bixbyite indium(III) oxide (Ia-3, cubic), +3% biaxial strain in the (111) plane / r²SCAN / volume per atom: 13.5 Å³ per atom; vs experiment: unstrained In2O3 (Ia-3): volume = 12.94 Å³/atom (diffraction)
MnCuScGe₂ (I-4m2, tetragonal) / HSE06 (remark: doubtful) / volume per atom: 16.8 Å³ per atom
ScAlN₂ (P-4m2, tetragonal) / GGA-PBEsol / volume per atom: 12.3 Å³ per atom
PdWNbZr (Immm, orthorhombic), -1% uniaxial strain along [010] / r2SCAN+D3(BJ)-ATM / volume per atom: 17.1 Å³ per atom
B19 TiAu (Pmma), +0.5% biaxial strain in the (001) plane / PET-OMat-S (machine-learned potential) / volume per atom: 17.2 Å³ per atom; vs experiment: unstrained TiAu (Pm-3m): volume = 17.23 Å³/atom (diffraction)
tin monoxide (SnO) (P2₁3, cubic) / GGA-PBEsol / volume per atom: 17.6 Å³ per atom; vs experiment: SnO (P4/nmm): volume = 17.46 Å³/atom (diffraction)
Ni2SnO4 (Fd-3m) / MACE-MPA-0 (machine-learned potential) (remark: not the ground state) / volume per atom: 11.4 Å³ per atom
NbMnPt2 (I4/mmm) / GGA-PBEsol (remark: not the ground state) / volume per atom: 14.7 Å³ per atom
Ti₂Hf₂CN₃ (Pmmm, orthorhombic) / AM05 / volume per atom: 10.6 Å³ per atom
In₂Ga₃AsBi₄ (R3m, rhombohedral) / GGA-PBEsol / volume per atom: 32.2 Å³ per atom
GeSn4S5 (R-3m) / GGA-PBEsol / volume per atom: 22.7 Å³ per atom
SnCdCu₂Te₄ (I-42m, tetragonal), +1.6% uniaxial strain along [001] / r²SCAN / volume per atom: 30.4 Å³ per atom
CuAgB2S4 (I-4), +2.4% biaxial strain in the (100) plane / r2SCAN+D4 / volume per atom: 15.3 Å³ per atom
GaV₄MgC₂ (P-6m2, hexagonal) / N12 / volume per atom: 12.2 Å³ per atom
rocksalt lanthanum phosphide / SCAN / volume per atom: 27.8 Å³ per atom; vs experiment: volume = 27.34 Å³/atom (diffraction)
Pd₂NbP₂ (P-3m1, trigonal) / r2SCAN+rVV10 / volume per atom: 15.6 Å³ per atom